1. BaMgAl (space group I4/mmm), +2% uniaxial strain along [110]: r2SCAN meta-GGA volume 32.4 Å³/atom
2. CrRu2Ga (space group Fm-3m): SevenNet-l3i5 (machine-learned potential) volume 13.5 Å³/atom
3. rocksaline MgMoN2, -1.5% biaxial strain in the (10-10) plane: SevenNet-0 (machine-learned potential) volume 9.7 Å³/atom; vs measured: unstrained MgMoN2 (P63/mmc): volume = 9.68 Å³/atom (298 K, diffraction)
4. Sn3Ge3Pb2 (space group R3m): rev-vdW-DF2 volume 33.0 Å³/atom